- wurtzite cadmium telluride(10-10) surface, film thickness 4.0 Å: WC electron affinity 3.35 eV [observed: CdTe (F-43m): electron affinity = 4.28 eV]
- C1b PtMnSb: optB88-vdW density of states within about 0.4 eV of the Fermi level 0.310 states/eV per atom, spin polarisation near the Fermi level 69.15 %, largest spin moment on one atom 3.790 μB [observed: ordered moment = 4.02 μB (for Mn, XMCD sum rules)]
- ordered RuGa₀.₅Al₀.₅(1 1 0) surface (P4/mmm), film thickness 4.2 Å: WC work function 4.72 eV
- BeLiAs(1 0 0) surface (P4/nmm), film thickness 11.2 Å: DFT-PBEsol theoretical smallest direct gap 1.586 eV